How well do first-principles methods describe C8H12Cl6N6O2Sn (P-1)?

### Volume
| source | value | notes |
|---|---|---|
| r²SCAN+rVV10 | 12.09 Å³/atom | calculated |
| lab | 12.55 Å³/atom | 295 K, diffraction |